DFT results

We ran LDA on tetragonal ordered ZnSe0.4Te0.6 (I-4m2) (-3% axial strain in the [001] direction) and found that its calculated minimum direct band gap is 1.089 eV.
We ran r2SCAN on Ga3Al3N3As2P (P31m) and found that its cell volume per atom is 16 Å3/atom.
When zircon GdO4V is calculated with HSE06, the magnetization M is 1.2 μB/atom.
When monoclinic AlGaIn2N4 (Pm) (ε_biax = +2% in the (010) plane) is calculated with PBE, the lattice parameter along the a axis is 5.578 Å, the b lattice parameter is 3.308 Å, the unit-cell parameter c is 5.983 Å, the crystal density is 5.752 g/cm3, the nearest-neighbor distance averaged over all atoms is 2.009 Å and the minimum first-shell distance around N is 1.924 Å.
When In3PAs2 (P3m1) is calculated with PBE, the crystal density is 5.098 g/cm3, the nearest-neighbor distance averaged over all atoms is 2.628 Å, the lattice parameter along the a axis is 4.320 Å, the unit-cell parameter c is 10.59 Å and the mean bond length between the In site and its 4 nearest neighbours is 2.646 Å.
We ran PET-MAD-S 1.6 (machine-learned potential) on trigonal CdHgS4Zn2 (P3m1) and found that its incompressibility is 65 GPa.
When monoclinic Sn3Te2 (P21/m) is calculated with RPBE, the electronic DOS in a window of about ±0.2 eV centered on the Fermi energy is 0.339 states/eV per atom.
When tetragonal Al2BiLaO6 (I-42m) (under biaxial strain of +3.6% in the (001) plane, other dimensions fixed) is calculated with PBEsol, the calculated E_gap is 2.3 eV.
We ran PBEsol on rhombohedral AsRh4Sn (R-3m) and found that its E_f is -0.3 eV atom⁻¹.
When cubic Au (Fm-3m) (under 16 GPa) is calculated with PW91, the cell volume per atom is 17 Å3/atom. In experiments on Au (Fm-3m) at ambient pressure, the volume is 16.96 Å³/atom (diffraction).
When CsCl-type AuLi is calculated with PBE, the E_f is -0.5 eV atom⁻¹.
When orthorhombic CrLiO4Si (Pnma) is calculated with r2SCAN, the magnetization M is 0.4 μB/atom.
When BaPbGe2O6 (P4/mmm) is calculated with PBEsol, the crystal density is 8.324 g/cm3, the nearest-neighbor distance averaged over all atoms is 2.092 Å, the lattice parameter along the a axis is 3.884 Å, the unit-cell parameter c is 7.747 Å and the mean bond length between the Ge site and its 6 nearest neighbours is 1.940 Å.
When trigonal AlBGaN3 (P3m1) is calculated with PBE+D2, the calculated E_gap is 0.5 eV.
We ran r2SCAN on LuNbO4 (P21) and found that its calculated minimum direct band gap is 3.303 eV.
We ran PBEsol on Ag9InSn2 (P-6m2) (+1.2% biaxial strain in the (11-20) plane) and found that its electronic DOS in a window of about ±0.4 eV centered on the Fermi energy is 0.313 states/eV per atom.